Simulation summary

Calculations on ordered YGa0.5Al0.5N2 [Cmmm] with MACE-MPA-0+D3(BJ) (machine-learned potential) yield an energy relative to the P2/m order of 116.1 meV/atom. With PBE+D4, we obtain for ordered Rb0.5Li0.5Se [P6_3/mmc] (cell parameters taken from KLiSe2) a theoretical band gap of 0.76 eV. With RPBE, we obtain for ZrTi2N3 [Immm] (under uniaxial strain of -3% in the [010] direction) a theoretical band gap of 0.00 eV. With LDA, we obtain for ZrSnHf2Si2O12 [C2] (under uniaxial strain of -1% in the [010] direction) a longest distance from Sn to its first shell of neighbours of 1.917 Å and a mean transverse strain of 0.461 %. With Tersoff (force field), we obtain for ordered Ge0.8Si0.2 [Imma] (-1.5% equibiaxial strain in (001)) an energy relative to the unstrained cell of 4.866 meV/atom and a mean in-plane stress, positive in tension of -2.392 GPa. Calculations on ordered Sn0.25Ge0.625Si0.125 [P3m1] (applied [11-20]–[1-100] shear of +1.12%) with GGA-PBEsol yield a mean distance to the nearest neighbour of 2.516 Å, a shortest distance from Si to its first shell of neighbours of 2.491 Å and a longest distance from Si to its first shell of neighbours of 2.590 Å. Calculations on Zn3In [Pm-3m] with PET-OMat-S (machine-learned potential) yield a lowest optical phonon at the zone centre (negative if imaginary) of 22.51 cm⁻¹. With r²SCAN, we obtain for fluoroperovskite TlCaF3 (cell parameters taken from CsCaF3) a theoretical band gap of 4.96 eV. Calculations on NiFe [Pm-3m] (on the lattice of NiZn) with PW91 yield a magnetic moment of 1.75 μB/atom. In experiments on unstrained NiFe (alloy, Fm-3m), the saturation moment per atom is 1.64 μB (magnetic induction). With GGA-PBE, we obtain for SrTiO3 [Pm-3m] (cell parameters taken from SrFeO3) a theoretical smallest direct gap of 2.316 eV. When unstrained SrTiO3 (Pm-3m) is measured, the smallest direct gap is 3.85 eV (spectroscopic ellipsometry at room temperature). Calculations on VSSe [P3m1] with LDA (remark: doubtful) yield a magnetic moment of 0.00 μB/atom. Calculations on IrPt2 [Immm] (+3% equibiaxial strain in (001)) with PET-OMAD-S (machine-learned potential) yield an energy relative to the unstrained cell of 39.15 meV/atom and a mean in-plane stress, positive in tension of 14.11 GPa.